Simulation summary

MgHg4Te5 (space group I-4m2); revPBE; calculated bandgap: 0.00 eV
Sc2Sb2S3Te3 (space group C2/m); PBE+D3(BJ); calculated bandgap: 0.18 eV
PbZrO3 (lead(II) zirconate) (space group Amm2), (001) in-plane biaxial strain of +1.6%; HSE06@PBE; calculated bandgap: 3.66 eV
Ga3AlP4 (space group Amm2), at 4.5 GPa; GW (G₀W₀@PBEsol); calculated bandgap: 2.04 eV
MgCl2 (anhydrous magnesium chloride) (space group P42/mnm); PBE; calculated bandgap: 4.00 eV [observed: MgCl2 (R-3m): band gap 9.2 eV]
Li2NbBiO6 (space group R-3), (0001) in-plane biaxial strain of +1.6%; HSE06@PBE; calculated bandgap: 2.92 eV
LuYO3 (space group P3m1), (0001) in-plane biaxial strain of +1%; GW (G₀W₀@PBE) (remark: doubtful: the result may have an error that comes from the set-up or the analysis); calculated bandgap: 4.52 eV
Pb4SSe3 (space group Imma); PBEsol (remark: doubtful: the gap is so narrow that the bands may be crossed or inverted); calculated bandgap: 0.14 eV
PbSiP2 (space group R3m), at p = 2 GPa; PBE0 (remark: doubtful: the step to a band edge, which was taken from another method's bands, may not hold here); calculated bandgap: 1.11 eV
marcasite-type osmium diantimonide, uniaxial strain ∥ [100]: +2%, transverse dimensions constant; r²SCAN; calculated bandgap: 0.44 eV [observed: unstrained OsSb2 (Pnnm): optical gap 0.21 eV (at 298 K, by diffuse reflectance)]
AlB2As3 (space group P-3m1), at 3 GPa; PBE+D3(BJ); calculated bandgap: 0.00 eV
BeZn3O4 (space group P3m1); HSE06@PBE; calculated bandgap: 3.15 eV
Ge5Si3 (space group Pmm2), +1.5% uniaxial deformation along [100]; TPSS; calculated bandgap: 0.42 eV
Mo (molybdenum); MS2; calculated bandgap: 0.00 eV [observed: band gap 0 eV (a metal, no gap)]
Nb2AsP (space group Imm2), +0.5% uniaxial deformation along [100]; LDA; calculated bandgap: 0.00 eV
MoRe (space group P3m1), at p = 16 GPa; optB88-vdW; calculated bandgap: 0.00 eV [observed: MoRe (phase not stated) at ambient pressure: band gap 0 eV (a metal, no gap)]
PbCdH4 (space group P4/mmm); AM05; calculated bandgap: 0.00 eV
WMoSe4 (space group P-6m2), +0.5% biaxial strain in the (0001) plane; GW (G₀W₀@PBE); calculated bandgap: 1.17 eV [observed: Mo0.5W0.5Se2 (monolayer, P63/mmc): optical gap 1.57 eV (monolayer, 300 K, photoluminescence)]
B8 baria, -2.4% uniaxial deformation along [1-100]; PBEsol; calculated bandgap: 2.42 eV [observed: unstrained BaO (Fm-3m): band gap 4.2 eV (single crystal)]
Al2PAs (space group R3m); PBEsol; calculated bandgap: 1.32 eV
BaSb2O6 (barium metaantimonate) (space group P-31m), (11-20) in-plane biaxial strain of -2.4%; PBEsol; calculated bandgap: 3.02 eV
TaRuIrCo (space group Pmmm); r²SCAN; calculated bandgap: 0.00 eV
LaYAl2O6 (space group I-42m); RPBE; calculated bandgap: 3.77 eV
CO2 (carbon dioxide) (space group Ima2), (010) in-plane biaxial strain of -1%; PBE+D3(BJ); calculated bandgap: 6.96 eV
Ca4SnBi (space group P4mm); r²SCAN; calculated bandgap: 0.00 eV
TaNb2P3 (space group I4/mmm), at p = 4 GPa; PBEsol; calculated bandgap: 0.00 eV
antiperovskite La3AlC, with the lattice vectors of La3InC; PBEsol; calculated bandgap: 0.00 eV
Zr2AlN (space group P63/mmc), +2% biaxial strain in the (0001) plane, other dimensions held; PBE; calculated bandgap: 0.00 eV
NaMgSb (space group P4/nmm); r²SCAN+D3(BJ); calculated bandgap: 1.46 eV
HfTaSi2O8 (space group C2/m), (100) in-plane biaxial strain of -2.25%; rVV10; calculated bandgap: 0.00 eV
Cd2SnO4 (dicadmium stannate) (space group Imma), with the lattice vectors of Zn2SnO4; PBE; calculated bandgap: 0.74 eV
Y2ScGaN4 (space group R-3m), with the lattice vectors of Y2ScInN4; HSE06+D3(BJ)-ATM; calculated bandgap: 1.71 eV